Calculated properties

crystal	symmetry	system	lab value	method	remark	result
CaMg2Sb2	P-3m1	-0.5% biaxial strain in the (0001) plane	-	PBEsol	-	E_strained − E_unstrained 0.449 meV per atom; average in-plane stress (σ_xx + σ_yy)/2 (tensile > 0) -0.494 GPa
NaLi2Sb	Fm-3m	-	-	PBEsol	-	Hill-averaged Poisson ratio 0.181; polycrystalline P-wave velocity 4.343 km s⁻¹; S-wave velocity of the polycrystalline material 2.709 km s⁻¹; Θ_D (elastic) 330.6 K
layered LiRhO2	R-3m	+1.6% uniaxial strain along [11-20]	-	r2SCAN	-	theoretical smallest valence-to-conduction band gap at the same k-point 1.905 eV
B1 Ga1 N1 P1	P3m1	+2.4% biaxial strain in the (0001) plane	-	PBE	-	theoretical smallest valence-to-conduction band gap at the same k-point 0.304 eV
TaMoN2	P-6m2	-	-	PBEsol	-	ΔE_f -0.87 eV atom⁻¹
Mg1 S1 Se1 Zn1	Pmm2	-	-	PBE	-	average electron effective mass 0.18 m_e
La1 Zn1	Pm-3m	at 2 GPa	-	PBE	-	electronic density of states near the Fermi level (within about 0.2 eV) 1.006 states/eV per atom; mean Fermi speed 4.220 10⁵ m/s
BeZn2S3	P3m1	+3% biaxial strain in the (10-10) plane	-	PBEsol	-	theoretical E_g 2.33 eV
Rb	Im-3m	+0.8% biaxial strain in the (001) plane	-	SevenNet-0 (machine-learned potential)	doubtful: the cell may not be fully relaxed	E_strained − E_unstrained 0.000 meV per atom; average in-plane stress (σ_xx + σ_yy)/2 (tensile > 0) 0.000 GPa
Ca1 F6 Sn1	Fm-3m	-	-	r2SCAN	-	theoretical E_g 6.59 eV
BeHgS2	P-4m2	-	-	PBEsol	doubtful	low-frequency dielectric constant 15.5
Cd1 Se2 Zn1	P-4m2	at 6 GPa	-	PET-OMat-S (machine-learned potential)	-	cell volume per atom 24.2 Å³/atom
Mo2 Ta1 W1	F-43m	-	-	PBEsol	without LO-TO splitting	maximum zone-center phonon frequency (no LO-TO splitting) 236 cm⁻¹
half-Heusler NbFeSb	-	at 6 GPa	NbFeSb (half-Heusler, F-43m) at ambient pressure: a = 5.95 Å (ceramic)	PBEsol	-	unit-cell parameter a 5.828 Å; density 9.075 g/cm3; average nearest-neighbor distance ⟨d_NN⟩ 2.524 Å; d_min(Sb–first shell) 2.524 Å; longest Sb–neighbour distance in the first coordination sphere 2.524 Å; volumetric change -2.989 %
NaCl-type RbBr	-	at 3 GPa	RbBr (NaCl structure, Fm-3m) at ambient pressure: Young's modulus = 16.71 GPa (polycrystal, 298 K, Voigt-Reuss-Hill average of single-crystal constants, from single-crystal elastic constants), C12 = 4.74 GPa (single crystal, 4.2 K, adiabatic); RbBr (rock salt, Fm-3m) at ambient pressure: shear modulus = 6.35 GPa (single crystal, 300 K, Hill average of measured single-crystal constants, ultrasonic pulse), C44 = 3.85 GPa (single crystal); RbBr (rock-salt, Fm-3m) at ambient pressure: C11 = 31 GPa	PBEsol	-	isotropic shear modulus μ (Hill approximation) 8.43 GPa; Young's modulus E in the Hill approximation 23.01 GPa; C11 70.10 GPa; C12 7.28 GPa; C44 1.96 GPa
YC2	P6/mmm	-	-	PBEsol	-	B_0 213 GPa